DFT results

When tetragonal OSc2 (space group No. 141) is calculated with PBEsol, the ρ is 3.88 g/cm3, the E_compound − E_competing phases is -37 meV per atom and the total density of states (TDOS) at EF is 0.79 per eV per atom.

We ran HSE06 on monoclinic O4Y2 (space group No. 12) and found that its net magnetization is 0.00 μB per atom.

We ran r2SCAN on tetragonal Mg4NaSn2 (221) (space group No. 136) and found that its electron work function is 4.01 eV.

When tetragonal MgO6Sr2W (110) (space group No. 87) is calculated with r2SCAN, the surface energy σ is 1.32 J/m².

We ran Meep, on r²SCAN on full-Heusler Co2FeSn and found that its wire grid polarizer contrast ratio at 248 nm is 27.4 dB and its wire-grid polarizer transmittance at 248 nm is 44 %.

When NbSn2 (space group P6222) is calculated with r2SCAN, the cell volume per atom is 20.8 Å³ per atom. Experiment gives NbSn2 (Fddd) a volume of 22.19 Å³/atom (diffraction).

When orthorhombic La2Pt3Si5 (space group No. 72) is calculated with r2SCAN, the electrical resistivity due to phonon scattering at 300 K in the direction of highest conductivity, calculated with r²SCAN is 34.64 μΩ-cm.

When TiNbRe2 (space group Fm-3m) is calculated with the Boltzmann equation for a metal (r²SCAN, scaled by Ziman's formula, with PBEsol's spin-orbit correction), the phonon contribution to the electrical resistivity at 77 K (Ziman formula) is 0.80 μΩ-cm.

When Pt8In2P (space group P4/mmm) is calculated with r2SCAN, the shear modulus is 68 GPa and the Young's modulus is 185 GPa.

We ran r2SCAN on monoclinic CN2Y6 (010) (space group No. 12) and found that its electron work function is 3.03 eV.

When monoclinic C6Ta5Zr (space group No. 12) is calculated with r²SCAN, for the best-conducting or the mean polarisation (remark: above a zero of ε1 at 2.48 eV that is too damped to count), the lowest plasmon energy for the most conductive or the average polarisation is 23.37 eV.

We ran HSE06 on cubic MgTe (space group No. 216) and found that its theoretical Eg^dir is 3.32 eV. When it is measured, the band gap is 3.5 eV (quoted in the Experimental column of Table 1).

When hexagonal N2Sc3Sn (10-12) (space group No. 194) is calculated with r2SCAN, the electron work function is 3.17 eV.

We ran Boltzmann equation in PET-MAD, on a structure that the potential relaxed and DFT didn't on tetragonal GaInTe4Zn (space group No. 82) (temperature: 300) and found that its ratio of coherences' conductivity κC to total lattice thermal conductivity at 300 K (Boltzmann equation, machine-learned force field) is 1.00 %, its fractional four-phonon scattering rate Γ4/Γ_tot of heat-carrying phonons at 300 K from the Boltzmann transport equation (BTE) using an ML interatomic potential is 8.0 %, its phonon MFP at 50% of cumulative κL at 300 K from the Boltzmann transport equation with an MLIP is 87.9 nm, its 300 K lattice thermal conductivity (LTC) along a from the Peierls–Boltzmann equation using a machine-learned potential is 4.98 W m⁻¹ K⁻¹, its MLIP-BTE κl ∥ b at 300 K is 4.98 W m⁻¹ K⁻¹ and its κL along c at 300 K (MLIP-BTE) is 4.46 W m⁻¹ K⁻¹.

We ran r2SCAN on cubic Bi12O20Zn (space group No. 197) and found that its cell volume per atom is 15.6 Å³ per atom.

We ran r2SCAN on Ca2RhZn6 (space group P-3m1) and found that its r2SCAN resistivity of a square wire of width 8 nm at 300 K, including any spin-orbit correction is 40.4 μΩ-cm, its electron Drude lifetime τD at T = 300 K from r2SCAN, with spin–orbit correction if any is 9.6 fs, its ρph(77 K) from Ziman's formula (r2SCAN, with any SOC correction) is 4.39 μΩ-cm, its plasma frequency (r2SCAN, with any SOC correction) is 4.72 eV, its temperature coefficient of the phonon-limited resistivity at 300 K (r2SCAN, with any spin-orbit correction) is 0.350 % per K and its ρ_max/ρ_min over directions (r2SCAN, SOC-corrected where applicable) is 1.07.